Simulation summary

When Hf2NbCN (#160) is calculated with r²SCAN, the crystal density is 11.52 g/cm3, the mean NN distance is 2.251 Å, the lattice parameter a is 3.209 Å, the cell length c is 23.08 Å and the average of the 3 shortest interatomic distances from the Nb site is 2.222 Å.
We ran r²SCAN on MgZr2C (#160) (using the MgTi2C cell parameters) and found that its (ρλ)_ab is 14.94 10⁻¹⁶ Ω m² and its (ρλ)_c is 17.74 10⁻¹⁶ Ω m².
We ran rSCAN on half-Heusler HfPtGe (#216) and found that its E_f is -1.0 eV/atom.
When RhCu2Ga (#123) (+3% strain applied along the [110] axis) is calculated with GGA-PBEsol, the average DOS within approximately ±0.2 eV of the Fermi level is 0.253 states/eV per atom, the Fermi velocity averaged over the Fermi surface is 6.158 10⁵ m/s, the strain energy is 8.115 meV atom⁻¹ and the uniaxial stress (+ tensile, − compressive) is 6.479 GPa.
When TiPd3Si8 (#221) (using the NiPd3Si8 cell parameters) is calculated with AM05, the average DOS within approximately ±0.4 eV of the Fermi level is 0.408 states/eV per atom.
We ran rMS-RPBEl on LaCuAl2Ga (I4mm) (-1.5% biaxial strain in the (001) plane) and found that its volume per atom is 19 Å³/atom.
We ran r2SCAN+rVV10 on Sr2MnO3 (#71) (-0.5% strain applied along the [010] axis) and found that its magnetic moment is 0.6 μB/atom.
When BiSbO4 (#88) is calculated with N12, the harmonic mean of the directional hole effective masses is 1.513 m0.
When Ba4SrAu2S7O (#8) (+3% equibiaxial strain in (100), other strain components zero) is calculated with PET-MAD-S 1.6 (machine-learned potential) (remark: without LO-TO splitting), the highest optical phonon frequency at Γ is 486 cm^-1.
We ran r2SCAN0+SOC on Rb2SrSe2O8 (#166) and found that its calculated band gap is 7.6 eV.
We ran rev-vdW-DF2 on Hf2Mo3Pt (#166) (remark: without LO-TO splitting) and found that its highest optical phonon frequency at Γ is 305 cm^-1.
When Ti4CN3 (#166) is calculated with GFN1-xTB (tight binding), the volume per atom is 9 Å³/atom.
We ran r²SCAN on Fr2PIBr4 (I4mm) and found that its volume per atom is 43 Å³/atom.
We ran LDA on ZnCN2 (#122) (at p = 4 GPa) and found that its volume per atom is 12 Å³/atom. Measurements on ZnCN2 (I-42d) at ambient pressure find a volume of 13.16 Å³/atom (293 K, diffraction).
When body-centered cubic K (-2% equibiaxial strain in (001)) is calculated with HISS, the average DOS within approximately ±0.2 eV of the Fermi level is 0.666 states/eV per atom and the Fermi velocity averaged over the Fermi surface is 9.435 10⁵ m/s.
We ran r²SCAN on ZrGeO4 (#65) and found that its volume per atom is 11 Å³/atom. In experiments on ZrGeO4 (I41/a), the volume is 10.41 Å³/atom (diffraction).
We ran DD-r2SCANH on scheelite-type LaAsO4 and found that its calculated direct band gap is 7.656 eV.
We ran WC on Hf3RhCu2 (#123) and found that its average DOS within approximately ±0.2 eV of the Fermi level is 1.087 states/eV per atom.
When WMoIrCo (#47) (+2.4% equibiaxial strain in (001)) is calculated with HISS (remark: without LO-TO splitting), the highest optical phonon frequency at Γ is 227 cm^-1.
When Ag2Pb2S3 (#12) (using the Na2Pb2S3 cell parameters) is calculated with r²SCAN, the lowest zone-centre optic mode frequency (negative when imaginary) is -68.23 cm^-1.
We ran GGA-PBEsol on KRb2YI6 (R-3) and found that its static εr is 7.
We ran r2SCAN+rVV10 on NbRhCo4 (#216) and found that its average DOS within approximately ±0.4 eV of the Fermi level is 0.991 states/eV per atom, its spin polarization near the Fermi level is -59.46 % and its maximum site-projected spin moment is 1.895 μB.
When ordered Cs1.5Rb0.5SbF5 (#38) is calculated with HSE, the calculated band gap is 6.1 eV.
When Li3Zn (#187) is calculated with HSE, the calculated band gap is 0.0 eV.